[DFT-HSE06] SrSc4Zn5, (110) film, about 7 Å thick (on the ordered crystal's own axes), with Ba for the outermost Sr: work function Φ = 3.38 eV
[PBEsol+D3] Zn₂Si₂PAs₃ (C2, no. 5), Te_P defect, site fraction 1/4 (remark: doubtful: it includes the strain energy of another functional's geometry): substitutional energy = 1.67 eV
[SOGGA] Zn₂MnPN₄ (Fmm2, no. 42), Al_Zn defect, site fraction 1/8 (remark: doubtful): net spin magnetic moment per cell = 0.004 Bohr magnetons, largest on-site spin moment = 3.703 Bohr magnetons
[DFT-HSE06] Pd3Ga (P63/mmc): volume = 14.7 Å³/atom
[PET-OMAD-S (machine-learned potential)] (101) Mg₃AuAg₂ surface (P4/mmm, no. 123), t_film = 9.3 Å: surface formation energy = 1.11 J/m2
[PET-OMat-S (machine-learned potential)] MgCd5S6 (P3m1), Se substituting for S (site 2 of 6), 1 in 18: substitutional energy = 0.10 eV
[DFT-r2SCAN] ilmenite NiTiO₃ (R3̄, no. 148), Sc_Ni defect, with 25% scandium (remark: not the ground state): net spin magnetic moment per cell = 5 Bohr magnetons, largest on-site spin moment = 1.574 Bohr magnetons
[DFT-r2SCAN] RuCo₄Cu₄ (I4/mmm, no. 139): net spin moment = 1.02 Bohr magnetons per atom
[DFT-PBEsol] (110) inverse Heusler Fe₂CoAl surface, t_film = 6.0 Å: mean nearest-neighbor separation = 2.401 Å, z_max − z_min of the slab's atomic positions = 4.278 Å, shortest interatomic distance = 2.373 Å
[DFT-HSE06] (001) TaRh₂ surface (Cmcm, no. 63), t_film = 3.9 Å: average DOS within approximately ±0.2 eV of the Fermi level = 0.795 states/eV per atom
[DFT-r2SCAN] (110) Hf₈Al surface (I4/mmm, no. 139), t_film = 13.2 Å: work function Φ = 4.07 eV
[BEEF-vdW] (110) Pd₂P surface (Cmc2₁, no. 36), t_film = 7.9 Å (remark: doubtful: the cells may differ in a second way, such as a distortion that only some of them made, so their differences needn't come from the stated change): work function Φ = 5.01 eV
[v2-sregTM] LaPdIn₂, (001) thin film, roughly 11 angstroms thick: average DOS within approximately ±0.2 eV of the Fermi level = 0.611 states/eV per atom
[DFT-r2SCAN] K2LiInAs2 (Cmce): calculated direct band gap = 1.169 eV
[DFT-PBEsol] RhCoNiAl3 (P3m1): volume = 12.1 Å³/atom
[DFT-r2SCAN] KTaO3 (Pm-3m), Ti substituting for K, 1 in 8 (remark: doubtful: a label or description may not fit the structure that was computed): mean dopant–neighbour distance over the 12 closest atoms = 2.717 Å
[DFT-HSE06] CuSiO₃ (Pmma, no. 51), Ag_Cu defect, site fraction 1/8 (remark: not the ground state; doubtful): calculated max. energy gap near EF = 2.683 eV [measured: undoped CuSiO3 (dehydrated dioptase, R-3): band gap 3.52 eV (powder, 300 K, UV-VIS reflectance)]
[DFT-HSE06] Ba₄Sc₃O₁₀ (I4/mmm, no. 139), V_Sc× defect (site 2 of 2), calculated in a cell of 34 atoms: average DOS within approximately ±0.4 eV of the Fermi level = 0.745 states/eV per atom
[r2SCAN+SOC] TiF, sheet: work function Φ = 4.06 eV
[DFT-r2SCAN] Hg₃CdSeSTe₂ (Pm, no. 6): average distance between Se and its 4 nearest neighbours = 2.715 Å, average distance between S and its 4 nearest neighbours = 2.618 Å
[DFT-HSE06] (112̄0) InGa₄As₂Sb₃ surface (R3m, no. 160), t_film = 8.5 Å: electron affinity χ = 3.70 eV
[DFT-r2SCAN] K₃AgH₄ (Imm2, no. 44): absorption edge at α = 10 μm⁻¹ = 3.220 eV, spectral reflectance at 589 nm = 12.10 %, refractive index at 589 nm = 2.067, extinction coefficient at 589 nm = 0.000, refractive index at 193 nm = 1.356, extinction coefficient at 193 nm = 0.950
[DFT-PBEsol] Y8As4P3S (R-3m), Se substituting for P, 1 in 6: average DOS within approximately ±0.4 eV of the Fermi level = 0.198 states/eV per atom
[BEEF-vdW] Ti₃Ir₂Si₃ (Cmcm, no. 63), V_Ti× defect (10-fold site), 48-atom supercell, elemental reference states (remark: doubtful: it includes the strain energy of another functional's geometry): formation energy = 3.14 eV